{"compound": "TeO3", "space_group": "R-3c", "method": "DFT-LDA", "calculated band gap [eV]": 1.64, "measured": "band gap 3.25 eV (VF3-type rhombohedral (phase I, beta-TeO3), powder)"}
{"compound": "CsLi2TaS4", "space_group": "I-42m", "method": "HSE", "highest zone-centre vibration of the computed cell [cm⁻¹]": 440.5}